rhombohedral K₂PbW₂O₈ (R3̄m, no. 166) by r2SCAN+rVV10 → formation energy -2.2 eV/atom
hexagonal Nb₃AuB₄ (P6̄m2, no. 187) by DFT-PBEsol → logarithmic mean energy of the phonons that couple 21.5 meV, London penetration depth without defects 51 nm, coherence length without defects 109 nm, spread of the superconducting gap over the Fermi surface 55 %, product of λ and the phonons' mean square energy 847 meV²
rhombohedral Li₂PrBr₃ (R3m, no. 160) by DFT-r2SCAN (remark: 4f levels left out) → calculated band gap 0.0 eV
trigonal Zr₂BCl₂ (P3̄m1, no. 164) by r2SCAN+rVV10 → volume 19 Å³/atom
tetragonal FeN₄ (P4/mmm, no. 123) by DFT-r2SCAN → width of the hyperbolic range of photon energy 0.58 eV, chroma C* 7, lightness L* 71, redness a* -1, yellowness b* 7, share of sunlight that a flat surface absorbs 61 %
orthorhombic Tl₃VO₄ (Imm2, no. 44) by DFT-HSE06 → calculated least direct gap 3.58 eV, calculated band gap with spin-orbit coupling 3.23 eV
LiBeP (P4/nmm) by G₀W₀@r2SCAN (without spin-orbit coupling, for such light atoms) → calculated least direct gap by G0W0 with spin-orbit coupling 2.62 eV, calculated excess of the least direct gap over the band gap by G0W0 with spin-orbit coupling 0.45 eV
NbO2Cl (Ama2) by r2SCAN+rVV10 → formation energy -2.5 eV/atom
cubic NaAsF₆ (Pn3̄, no. 201) by r2SCAN, of the electrons alone, at long wavelengths → birefringence 0.000, refractive index 1.348
hexagonal MgAl₂S₄ (P6₃mc, no. 186) by DFT-HSE06 → calculated least direct gap 3.17 eV [lab value: MgAl2S4 (Pnma): band gap 4.33 eV (single crystal, 13 K, optical absorption)]
triclinic VNCl₄ (P1̄, no. 2) by DFT-HSE06 → calculated least direct gap 2.75 eV
hexagonal Rb₂MgCdSb₂ (P6̄m2, no. 187) by r2SCAN+rVV10 → volume 37 Å³/atom
orthorhombic ZrBr₂Cl (Cmcm, no. 63) by r2SCAN+rVV10 → density 4.07 g/cm³, energy above competing phases 6 meV/atom, cohesive energy 4.32 eV/atom, states at Fermi level 0.17 per eV per atom
trigonal InGeSbO₆ (P312, no. 149) by DFT-HSE06 → calculated least direct gap 3.74 eV, density 6.62 g/cm³, energy above competing phases 10 meV/atom
orthorhombic KLaSnSe₃ (Pnma, no. 62) by DFT-r2SCAN → electron effective mass 0.36 m_e
tetragonal Li₃H(OH)₂ (I4/mmm, no. 139) by rev-vdW-DF2 → formation energy -1.3 eV/atom